{"compound": "Ni3Pt4Cu", "space_group": "P4/mmm", "system": "+2% uniaxial strain along [001]", "method": "DFT (PBEsol)", "D(E) averaged from about 0.2 eV below to about 0.2 eV above E_F [states/eV per atom]": 1.379, "DOS spin polarization near E_F [%]": -43.81, "maximum local spin moment [μ_B]": 0.695, "magnetocrystalline anisotropy energy (positive for an easy axis) [meV/atom]": 0.204, "magnetocrystalline anisotropy energy density (positive for an easy axis) [MJ/m³]": 2.508, "orbital magnetic moment of the most magnetic element [μ_B]": 0.017}
{"compound": "C6Br4O6Ru2", "space_group": "C2/m", "system": "+1.2% shear strain between [100] and [010]", "method": "HSE06+D3", "average distance from each atom to its closest neighbor [angstrom]": 1.536, "distance from oxygen to the closest atom in its first coordination shell [angstrom]": 1.136, "maximum distance from O to its first-shell neighbors [angstrom]": 1.138}
{"compound": "IrMn", "space_group": "P4/mmm", "method": "DFT (PBEsol)", "atomic volume [Å^3/atom]": 12.7, "measured": "volume = 13.53 Å³/atom (diffraction)"}
{"compound": "CrLaCl₂F₄", "space_group": "#139", "method": "HSE12s", "total magnetic moment per atom [μ_B/atom]": 0.38}
{"compound": "Pd₆Si", "space_group": "#123", "system": "at 4 GPa", "method": "r2SCAN meta-GGA", "cell length a [angstrom]": 3.887, "c lattice constant [angstrom]": 6.838, "mass density [g/cm^3]": 10.71, "average distance from each atom to its closest neighbor [angstrom]": 2.499, "distance from palladium to the closest atom in its first coordination shell [angstrom]": 2.399, "maximum distance from Pd to its first-shell neighbors [angstrom]": 2.798}
{"compound": "Cu₄BeS₅", "space_group": "#160", "method": "PBEsol+DMFT", "largest lasting magnetic moment of any d shell in the paramagnetic regime [μ_B]": 0.032, "largest instantaneous d-shell moment m_inst [μ_B]": 0.562, "quasi-particle mass in units of the bare band mass": 1.037}
{"compound": "MgGeIn2O5", "space_group": "P3m1", "method": "HSE06 hybrid DFT", "calculated smallest valence-to-conduction band gap at the same k-point [eV]": 2.343}
{"compound": "NbCo2Ge", "space_group": "Fm-3m", "method": "r2SCAN meta-GGA", "reflectance at 589 nm [%]": 52.62, "n(589 nm)": 5.987, "extinction coefficient κ (λ = 589 nm)": 1.314, "n(193 nm)": 1.761, "extinction coefficient κ (λ = 193 nm)": 2.652}